Simulation summary

Crystal  Symmetry  System  Method  Remark  Result  expt.
silicon(IV) oxide  Cc, monoclinic  at 9 GPa  HSE06@PBE  -  computed band gap 8.06 eV  SiO2 (phase not stated) at ambient pressure: band gap = 9.0 eV (300 K)
ordered Cd0.5Hg0.5S  P-4m2, tetragonal  -  PBEsol  -  G_VRH 16.60 GPa; Young's modulus (Voigt–Reuss–Hill average) 45.64 GPa; elastic tensor component C11 89.65 GPa; elastic tensor component C12 38.82 GPa; elastic tensor component C13 54.74 GPa  -
Al3N2P  P3m1, trigonal  -  PET-MAD-S 1.6 (machine-learned potential)  without LO-TO splitting  highest Γ-point phonon frequency 750 cm-1  -
Cu2SrSe2  I4/mmm, tetragonal  -  PET-OMAD-S (machine-learned potential)  -  V/N 19.4 Å^3/atom  -
aluminium nitride  -  -  HSE06@PBE  -  computed band gap 5.54 eV  band gap = 6.2 eV (2H, 300 K)
hexagonal trisodium phosphide  -  +2% biaxial strain in the (0001) plane, other dimensions held  PBEsol  -  nearest-neighbor distance averaged over all atoms 2.881 Å; shortest Na nearest-neighbour distance 2.876 Å; longest Na–neighbour distance in the first coordination sphere 3.260 Å  -
TaVC2  P-6m2  on the lattice of TaNbC2  r²SCAN  -  near-Fermi-level density of states (DOS, window half-width ≈ 0.2 eV) 0.351 states/eV per atom; Fermi velocity averaged over the Fermi surface 3.692 10⁵ m/s; spin polarization near EF 4.73 %; largest atomic spin magnetic moment 0.952 μB  -
cobalt monoaluminide  R-3m, rhombohedral  -  PET-OMAD-S (machine-learned potential)  -  K0 180 GPa  CoAl (Pm-3m): bulk modulus = 162 GPa